Calculated properties

HfTi [C2/m] | PET-OMat-S (machine-learned potential) | atomic volume 20.0 Å³/atom
trigonal Cd2 Cl1 P1 [#156] | MACE-MPA-0+D3(BJ) (machine-learned potential) | atomic volume 27.2 Å³/atom
cubic Co3Tc intermetallic [#221] | WC | atomic volume 11.0 Å³/atom
perovskite barium stannate | SevenNet-l3i5 (machine-learned potential) | atomic volume 14.7 Å³/atom [observed: volume 13.87 Å³/atom (diffraction)]